{"compound": "Zr2Fe3Ni", "space_group": "R-3m, rhombohedral", "method": "r2SCAN+rVV10", "remark": "not the ground state", "near-Fermi-level density of states (DOS, window half-width ≈ 0.2 eV) [states/eV per atom]": 1.088, "spin polarisation near the Fermi level [%]": -40.70, "largest single-site spin moment (m_max) [μ_B]": 2.460}
{"compound": "UNi4In", "space_group": "F-43m, cubic", "system": "under uniaxial strain of +1.5% in the [110] direction, other dimensions fixed", "method": "PBEsol", "near-Fermi-level density of states (DOS, window half-width ≈ 0.2 eV) [states/eV per atom]": 1.558, "spin polarisation near the Fermi level [%]": 38.41, "largest single-site spin moment (m_max) [μ_B]": 0.404, "elastic strain energy [meV atom⁻¹]": 2.809, "axial stress under uniaxial loading (tensile positive) [GPa]": 3.797}
{"compound": "Y4CGa2", "space_group": "I4/mmm", "system": "on the lattice of Y4CSn2", "method": "r²SCAN", "near-Fermi-level density of states (DOS, window half-width ≈ 0.2 eV) [states/eV per atom]": 0.718}
{"compound": "CdMnSi", "space_group": "P4/nmm, tetragonal", "method": "LDA", "remark": "not the ground state", "near-Fermi-level density of states (DOS, window half-width ≈ 0.2 eV) [states/eV per atom]": 0.777, "spin polarisation near the Fermi level [%]": -31.04, "largest single-site spin moment (m_max) [μ_B]": 1.923}
{"compound": "LaZr", "space_group": "Pm-3m, cubic", "system": "lattice fixed to that of LaIn", "method": "HSE06", "near-Fermi-level density of states (DOS, window half-width ≈ 0.2 eV) [states/eV per atom]": 1.083, "average electron speed at the Fermi level [10⁵ m/s]": 3.302}
{"compound": "Mg4IrPdIn2", "space_group": "P-6m2, hexagonal", "method": "HSE06", "near-Fermi-level density of states (DOS, window half-width ≈ 0.2 eV) [states/eV per atom]": 0.438}
{"compound": "Mn3N2", "space_group": "I4/mmm", "system": "+2% biaxial strain in the (001) plane", "measured": "unstrained Mn3N2 (I4/mmm): ordered moment = 3.4 μB (for Mn, 11 K, neutron powder diffraction)", "method": "LDA", "remark": "not the ground state", "near-Fermi-level density of states (DOS, window half-width ≈ 0.2 eV) [states/eV per atom]": 0.854, "spin polarisation near the Fermi level [%]": -6.36, "largest single-site spin moment (m_max) [μ_B]": 2.498, "magnetocrystalline anisotropy energy E_MCA (positive favors an easy axis) [meV atom⁻¹]": -0.195, "MCA energy density (+ easy axis, − easy plane) [MJ/m³]": -3.284, "atomic orbital magnetic moment (most magnetic element) [μ_B]": 0.008}
{"compound": "gamma-TiAl", "space_group": "P4/mmm, tetragonal", "system": "uniaxial [001] strain of -1%", "method": "LDA (VWN)", "near-Fermi-level density of states (DOS, window half-width ≈ 0.2 eV) [states/eV per atom]": 0.933, "average electron speed at the Fermi level [10⁵ m/s]": 3.587}